Q: What does r2SCAN meta-GGA give for Cu2InGaS4 (I-42m)?
A: The volume per atom is 19.8 A^3/atom.

Task: estimate the r2SCAN meta-GGA result for monoclinic CaZn2F6 (C2/m).
Answer: volume per atom 13.5 A^3/atom

Q: What does rev-vdW-DF2 give for trigonal SnB2O3F2 (P31m)?
A: The volume per atom is 10.5 A^3/atom.

Task: estimate the r2SCAN meta-GGA result for tetragonal V6MoMn (P4/mmm).
Answer: volume per atom 13.3 A^3/atom

Q: What does r2SCAN meta-GGA give for orthorhombic Ba2LaNi3O7 (Pmmm)?
A: The volume per atom is 13.7 A^3/atom.

Q: What does r2SCAN meta-GGA give for Pd3Ag4 (Immm)?
A: The volume per atom is 16.1 A^3/atom.

Task: estimate the r2SCAN+U result for orthorhombic Ti2VO4 (Cmmm).
Answer: volume per atom 10.7 A^3/atom

Q: What does r2SCAN meta-GGA give for pyrochlore Sm2Sn2O7?
A: The volume per atom is 13.2 A^3/atom.

Task: estimate the HSE06 hybrid DFT result for monoclinic Cu2ZnSiTe3S (Cm).
Answer: volume per atom 24.5 A^3/atom

Q: What does r2SCAN meta-GGA give for TlNbTeO6 (Ima2)?
A: The volume per atom is 15.2 A^3/atom.

Task: estimate the r2SCAN meta-GGA result for monoclinic Cu2Al2TeS3 (C2).
Answer: volume per atom 20.4 A^3/atom

Q: What does r2SCAN meta-GGA give for hexagonal LiPt (P-6m2)?
A: The volume per atom is 13.6 A^3/atom.
Experiment gives it a volume of 13.62 Å³/atom (diffraction).

Q: What does r2SCAN meta-GGA give for orthorhombic ScNiSi (Pnma)?
A: The volume per atom is 14.7 A^3/atom.
Experiment gives it a volume of 14.81 Å³/atom (diffraction).

Q: What does r2SCAN meta-GGA give for Sc3Te2S2 (C2/m)?
A: The volume per atom is 23.8 A^3/atom.

Task: estimate the r2SCAN+rVV10 result for Zr3In (Pm-3m).
Answer: volume per atom 22.0 A^3/atom
In experiments on it, the volume is 22.18 Å³/atom (diffraction).

Task: estimate the r2SCAN+rVV10 result for rhombohedral MgCdTeSe (R3m).
Answer: volume per atom 30.4 A^3/atom